Compound	Space group	lab value	Method	Mean atomic volume [Å³ per atom]
TeSeO₄	Cmc2₁, no. 36	TeSeO4 (P1): volume = 15.14 Å³/atom (diffraction)	r2SCAN+rVV10	15.3
dilead molybdate (Pb₂MoO₅)	C2/m, no. 12	volume = 17.19 Å³/atom (293 K, diffraction)	PBEsol	17.3
Co₈S₉Cl₆₀	P2, no. 3	-	r2SCAN	24.2
BaIn2Po4	I422	-	r2SCAN+rVV10	39.6
ZrBe2P2	P-3m1	-	r2SCAN	14.1
PbBiO2Br	Cmcm	-	HSE06	21.0
ordered In₀.₅Ga₀.₅SiTe₃	R3, no. 146	-	r2SCAN+rVV10	30.1
PdAs6P	Pm-3m	-	LDA	17.7
KRbO	P4/nmm, no. 129	-	r2SCAN	22.2
Na2LiBP2	P21/c	-	r2SCAN+rVV10	19.9
layered perovskite lanthanum dititanate	P2₁, no. 4	volume = 12.65 Å³/atom (diffraction)	r2SCAN	12.7
HfLiKTe₃	P2₁/m, no. 11	-	r2SCAN	31.9
Ba2SmTaO6	R-3	-	r2SCAN	15.6
Zn6SiO8	Cm	-	HSE06	12.4
ordered Sn₀.₅Ge₀.₅F₂	P2₁, no. 4	-	optB86b-vdW	16.6
PdSbPo	R3, no. 146	-	PBEsol	24.4
HgRbGeF₆	C2/m, no. 12	-	HSE06	20.7
CaIn2Sn2	Cmmm	-	r2SCAN	26.4
TiGe₂O₆	C2, no. 5	-	r2SCAN	15.0
Ba₂NaO	Cmme, no. 67	-	r2SCAN	45.4
SnAlCaN₃	R3m, no. 160	-	r2SCAN	12.3
Ag3Sn	Pm-3m	Ag3Sn (Pmmn): volume = 18.49 Å³/atom (diffraction)	r2SCAN	18.9
PtBiS	P2₁3, no. 198	-	r2SCAN	21.4
In₂CuCsS₄	I-4m2, no. 119	-	r2SCAN+rVV10	24.9